{"formula": "ScCu2InO4", "sg": "C2/m, no. 12", "xc": "SevenNet-l3i5 (machine-learned potential)", "bulk elastic modulus [GPa]": 124}
{"formula": "MoTeO6", "sg": "Pmn21", "xc": "rev-vdW-DF2", "a [Å]": 3.779, "length of lattice vector b [Å]": 13.53, "unit-cell parameter c [Å]": 3.808, "ρ [g/cc]": 5.451, "average nearest-neighbor distance [Å]": 1.843}
{"formula": "Pb2TiSnO6", "sg": "Pmm2, no. 25", "xc": "GW (G0W0@PBE)", "remark": "doubtful: the step to a band edge, which was taken from another method's bands, may not hold here", "calculated bandgap energy [eV]": 3.64}
{"formula": "TiCoNiSi6", "sg": "P3m1", "case": "-1% uniaxial strain along [1-100]", "xc": "DFT (PBEsol)", "remark": "doubtful: the average over energy may be far from the value at the Fermi level itself, and can even change the other way", "average DOS within approximately ±0.2 eV of the Fermi level [states/eV per atom]": 0.251}
{"formula": "CdZn3O4", "sg": "Cm", "case": "+3.6% biaxial strain in the (001) plane, other dimensions held", "xc": "PET-OMat-S (machine-learned potential)", "E_strain [meV atom⁻¹]": 25.61, "⟨σ∥⟩ (tension positive) [GPa]": 7.828}
{"formula": "silver indium telluride (AgInTe2)", "sg": "P3m1, no. 156", "xc": "RPBE", "atomic volume [A^3/atom]": 37.1, "observed": "AgInTe2 (I-42d): volume 33.02 Å³/atom (diffraction)"}
{"formula": "InAl2P3", "sg": "P3m1", "case": "on the lattice of InAl2As3", "xc": "PET-OMAD-S (machine-learned potential)", "elastic tensor component C44 [GPa]": 31.20, "Poisson's ratio (Voigt–Reuss–Hill average)": 0.197, "longitudinal wave velocity of the polycrystalline aggregate [km/s]": 5.656, "polycrystalline shear wave velocity [km/s]": 3.474, "Debye temperature from elastic constants [K]": 392.6}
{"formula": "ordered AlP0.75As0.25", "sg": "Amm2, no. 38", "xc": "MACE-MPA-0 (machine-learned potential)", "atomic volume [A^3/atom]": 21.3}